{"compound": "LiCa₂AgI₆", "space_group": "#146", "method": "AM05", "computed direct gap E_g,dir [eV]": 3.063}
{"compound": "α-SnS", "system": "+2% (100) biaxial strain", "method": "PBEsol", "remark": "doubtful: it relaxed to a cell whose proportions differ from the given one's by over 8%", "computed direct gap E_g,dir [eV]": 0.764, "measured": "unstrained SnS (alpha-SnS, orthorhombic Pnma): smallest direct gap 1.3 eV (single crystal, 300 K, spectroscopic ellipsometry)"}
{"compound": "zinc-blende ZnSe", "space_group": "F-43m", "method": "DD-r2SCANH", "computed direct gap E_g,dir [eV]": 2.676, "measured": "band gap 2.82 eV (zincblende, 0 K)"}
{"compound": "SrGa₂Se₂Te₂", "space_group": "#66", "system": "fixed BaGa₂Se₂Te₂ cell", "method": "PBEsol+D3", "computed direct gap E_g,dir [eV]": 1.161}
{"compound": "Li₂Ba₂ZrS₅", "space_group": "#12", "system": "(001) biaxial strain, ε_∥ = +1%, ε_⊥ = 0", "method": "DSH", "computed direct gap E_g,dir [eV]": 2.856}
{"compound": "Ba₃SSe₂", "space_group": "#71", "method": "HSE06", "computed direct gap E_g,dir [eV]": 3.130}
{"compound": "Mg₂Sn₂Se₃Te", "space_group": "#8", "system": "-1% (100) biaxial strain", "method": "CAM-B3LYP", "computed direct gap E_g,dir [eV]": 3.101}
{"compound": "SiO₂", "space_group": "#141", "method": "r2SCAN+D3(BJ)", "computed direct gap E_g,dir [eV]": 8.076, "measured": "SiO2 (P42/mnm): optical gap 8.75 eV (single crystal, 290 K, optical absorption threshold)"}
{"compound": "InAlSb₂", "space_group": "#160", "system": "uniaxial strain ε = +0.8% along [11-20]", "method": "vdW-DF3-opt1", "remark": "doubtful: the gap is so narrow that the bands may be crossed or inverted", "computed direct gap E_g,dir [eV]": 0.138}
{"compound": "CuYCl₄", "space_group": "#82", "method": "HSE06", "computed direct gap E_g,dir [eV]": 4.590}
{"compound": "K2TeI4", "space_group": "I4/mmm", "method": "HSE06", "computed direct gap E_g,dir [eV]": 2.345, "harmonic mean of the directional hole effective masses [mₑ]": 3.107}
{"compound": "Ga₄AlAs₃N₂", "space_group": "#5", "system": "under 12 GPa pressure", "method": "HISS", "computed direct gap E_g,dir [eV]": 1.984}
{"compound": "Cd2ZnTe3", "space_group": "P3m1", "method": "HSE06", "computed direct gap E_g,dir [eV]": 1.542}
{"compound": "Sn₃S₂BrCl", "space_group": "#8", "method": "r2SCAN-L", "computed direct gap E_g,dir [eV]": 0.885}
{"compound": "ScPdP", "space_group": "F-43m", "method": "r2SCANh", "computed direct gap E_g,dir [eV]": 1.567}
{"compound": "Be₄CdZn₃S₈", "space_group": "#156", "method": "HSE06", "computed direct gap E_g,dir [eV]": 3.293}
{"compound": "NaCa₂SbO", "space_group": "#123", "system": "fixed NaCa₂AsO cell", "method": "SOGGA", "computed direct gap E_g,dir [eV]": 0.280}
{"compound": "Sb₂SO₆", "space_group": "#15", "system": "-1.5% (010) biaxial strain", "method": "HSE06", "computed direct gap E_g,dir [eV]": 4.502}
{"compound": "Cs₂Rb₂OAt₂", "space_group": "#139", "method": "HSE06", "computed direct gap E_g,dir [eV]": 2.021, "harmonic mean of the directional hole effective masses [mₑ]": 1.623, "Hill shear modulus [GPa]": 4.23, "VRH Young's modulus [GPa]": 11.06, "elastic tensor component C11 [GPa]": 19.77, "elastic tensor component C12 [GPa]": 6.71}
{"compound": "3R-WS₂", "system": "ε = +1% along [11-20], all other strain components zero", "method": "HSE06+D3(BJ)", "computed direct gap E_g,dir [eV]": 2.256, "measured": "unstrained WS2 (3R, R3m): smallest direct gap 2.06 eV (77 K, A exciton transition energy, exciton binding not added)"}
{"compound": "Ga₅Al₂As₄Sb₃", "space_group": "#160", "method": "HSE06", "computed direct gap E_g,dir [eV]": 0.238}
{"compound": "Li₃InAg₂At₆", "space_group": "#157", "method": "r²SCAN", "computed direct gap E_g,dir [eV]": 2.627}
{"compound": "Ca₂In₂S₅", "space_group": "#164", "system": "+1.6% (0001) biaxial strain", "method": "rVV10", "computed direct gap E_g,dir [eV]": 0.356}
{"compound": "MgZnO₂", "space_group": "#129", "system": "under 1.5 GPa pressure", "method": "optB88-vdW", "computed direct gap E_g,dir [eV]": 2.953, "measured": "MgZnO2 (alloy, P63mc): band gap 4.5 eV (film)"}